Within PBEsol, Ba2FeAg [R3m] (on the lattice of Ba2FeLi) is found to have a total magnetic moment per atom of 0.00 μ_B/atom.

Within LDA+U, NiRe2O8 [P-3m1] (+2% biaxial strain in the (0001) plane) is found to have a total magnetic moment per atom of 0.18 μ_B/atom.

In experiments on Fe0.25Co0.25Ni0.25Pt0.25 (alloy, Fm-3m), the saturation moment per atom is 1.456 μB (50 K, isothermal magnetization curve). the Fe-Co-Ni-Pt compound FeCoNiPt [#47] was studied in PBEsol, where its total magnetic moment per atom equals 1.39 μ_B/atom.

Within r²SCAN, W₂Ru₂GeSi₇ [#99] is found to have a total magnetic moment per atom of 0.03 μ_B/atom.